{"compound": "NiP2", "space_group": "Pnnm", "method": "r2SCAN meta-GGA", "remark": "without LO-TO splitting", "ω_max(Γ) [1/cm]": 476}
{"compound": "Hf2TiS6", "space_group": "P-3m1", "system": "+1% (0001) biaxial strain", "method": "TASK", "calculated Eg^dir [eV]": 1.054}
{"compound": "Sc2In2S", "space_group": "R-3m", "system": "uniaxial strain ε = -0.5% along [11-20]", "method": "PET-MAD-S 1.6 (machine-learned potential)", "lowest zone-centre optic mode frequency (negative when imaginary) [1/cm]": 45.64}
{"compound": "B19 CdAu", "method": "HSE06 hybrid DFT", "density of electronic states g(E) within roughly 0.2 eV on either side of the Fermi level [states/eV per atom]": 0.262, "Fermi-surface average of vF [10⁵ m/s]": 13.11}
{"compound": "HfZr2N", "space_group": "C2", "system": "+0.5% uniaxial strain along [100]", "method": "HSE06 hybrid DFT", "density of electronic states g(E) within roughly 0.2 eV on either side of the Fermi level [states/eV per atom]": 0.233, "elastic strain energy [meV/atom]": 0.279, "uniaxial stress (tension positive) [GPa]": 0.993}
{"compound": "GaAl3N2Sb2", "space_group": "Cmm2", "method": "MACE-MPA-0 (machine-learned potential)", "average volume per atom [Å³/atom]": 19.0}
{"compound": "BaRuAs", "space_group": "P4/nmm", "system": "-1% biaxial strain in the (001) plane", "method": "HSE06 hybrid DFT", "remark": "without LO-TO splitting", "ω_max(Γ) [1/cm]": 285}
{"compound": "CaO2", "space_group": "C2/c", "method": "BLYP+D3(BJ)", "largest normal-mode wavenumber at the simulation cell's Brillouin-zone center [1/cm]": 814.9}
{"compound": "Li2Ta2SeS3", "space_group": "P3m1", "method": "PET-OMat-S (machine-learned potential)", "B0 [GPa]": 80}
{"compound": "BaLaO", "space_group": "P4/nmm", "method": "r2SCAN meta-GGA", "density of electronic states g(E) within roughly 0.2 eV on either side of the Fermi level [states/eV per atom]": 1.164}
{"compound": "TaGaB", "space_group": "P21/m", "method": "SG4", "calculated VBM–CBM gap [eV]": 0.00}
{"compound": "Zn4SnSb", "space_group": "P4/mmm", "method": "DFT (PBEsol)", "enthalpy of formation [eV/atom]": 0.14}
{"compound": "CrAuTe4", "space_group": "P2/m", "method": "HSE06 hybrid DFT", "remark": "not the ground state", "enthalpy of formation [eV/atom]": -0.28}
{"compound": "Hf2TiAl", "space_group": "Fm-3m", "method": "PET-OMat-S (machine-learned potential)", "remark": "without LO-TO splitting", "ω_max(Γ) [1/cm]": 262}
{"compound": "Tl2SnCd2Te4", "space_group": "C2/m", "system": "keeping the Tl2SnZn2Te4 lattice", "method": "PET-OMAD-S (machine-learned potential)", "lowest zone-centre optic mode frequency (negative when imaginary) [1/cm]": 34.24}
{"compound": "TlInSeCl6", "space_group": "I-4", "system": "-0.8% uniaxial strain along [001]", "method": "r2SCAN meta-GGA", "elastic strain energy [meV/atom]": 0.099, "uniaxial stress (tension positive) [GPa]": -0.153}
{"compound": "ordered Mo0.25W0.75Se3", "space_group": "R-3", "method": "GAM", "average volume per atom [Å³/atom]": 23.7}
{"compound": "monoclinic Cu2SiS3", "method": "r2SCAN meta-GGA", "average volume per atom [Å³/atom]": 17.4}
{"compound": "Ta3WMo2", "space_group": "P4/mmm", "method": "vdW-DF3-opt1", "enthalpy of formation [eV/atom]": -0.17}
{"compound": "TiSnPtS6", "space_group": "P3m1", "system": "strained +1.8% in shear between [1-100] and [11-20]", "method": "HSE06+D3(BJ)", "calculated Eg^dir [eV]": 0.914, "elastic strain energy [meV/atom]": 1.277, "stress in shear [GPa]": 1.178}
{"compound": "MgHg2ZnSe4", "space_group": "R3m", "system": "+2.4% uniaxial strain along [0001]", "method": "r2SCAN meta-GGA", "length of lattice vector a [Å]": 4.205, "cell length c [Å]": 42.58, "crystal density [g/cc]": 6.163, "average nearest-neighbor distance ⟨dNN⟩ [Å]": 2.569, "d_min(Mg–first shell) [Å]": 2.577, "maximum distance from Mg to its first-shell neighbors [Å]": 2.599}
{"compound": "fct FePt", "system": "uniaxial strain ε = +1% along [100]", "method": "MEAM (force field)", "remark": "without LO-TO splitting", "ω_max(Γ) [1/cm]": 224}
{"compound": "Mg3CdO4", "space_group": "P-6m2", "method": "revPBE0", "average volume per atom [Å³/atom]": 12.6}
{"compound": "ZrCo2P2", "space_group": "P-3m1", "system": "P = 3 GPa", "method": "mBEEF", "density of electronic states g(E) within roughly 0.2 eV on either side of the Fermi level [states/eV per atom]": 0.785}
{"compound": "Ga3PSb2", "space_group": "P3m1", "system": "strained +4.5% in shear between [0001] and [11-20]", "method": "r2SCAN meta-GGA", "density of electronic states g(E) within roughly 0.2 eV on either side of the Fermi level [states/eV per atom]": 0.030, "elastic strain energy [meV/atom]": 5.673, "stress in shear [GPa]": 1.558}
{"compound": "K2RbScI6", "space_group": "R3", "method": "SevenNet-l3i5 (machine-learned potential)", "B0 [GPa]": 7}
{"compound": "lonsdaleite Si", "method": "r2SCAN meta-GGA", "average volume per atom [Å³/atom]": 20.1, "measured": "Si (Fd-3m): volume = 20.02 Å³/atom (298 K, diffraction)"}
{"compound": "Na2Li2SnO4", "space_group": "C2/m", "system": "uniaxial strain ε = +1.5% along [100]", "method": "r2SCAN meta-GGA", "lowest zone-centre optic mode frequency (negative when imaginary) [1/cm]": 151.6, "relative permittivity εr (electronic contribution, averaged over directions)": 2.944, "isotropically averaged refractive index n(λ → ∞)": 1.716}
{"compound": "Fr2WOCl5", "space_group": "I4mm", "system": "+1% (001) biaxial strain", "method": "r2SCAN meta-GGA", "remark": "doubtful: the average over energy may be far from the value at the Fermi level itself, and can even change the other way", "density of electronic states g(E) within roughly 0.2 eV on either side of the Fermi level [states/eV per atom]": 0.531}
{"compound": "In2Ga2S2TeSe", "space_group": "Pm", "method": "DFT-LDA", "calculated VBM–CBM gap [eV]": 0.86}
{"compound": "CaTaP2", "space_group": "R-3m", "method": "r2SCAN meta-GGA", "density of electronic states g(E) within roughly 0.2 eV on either side of the Fermi level [states/eV per atom]": 0.497, "Fermi-surface average of vF [10⁵ m/s]": 4.574, "orientationally averaged unscreened plasma frequency [eV]": 4.370, "ωp (basal plane) [eV]": 4.995, "Drude plasma energy ħω_p along the c axis [eV]": 2.718, "directionally averaged resistivity–mean free path product [10⁻¹⁶ Ω m²]": 14.11}
{"compound": "SnPb2SiO8", "space_group": "C2/m", "method": "r2SCAN meta-GGA", "electron effective mass [m₀]": 0.16}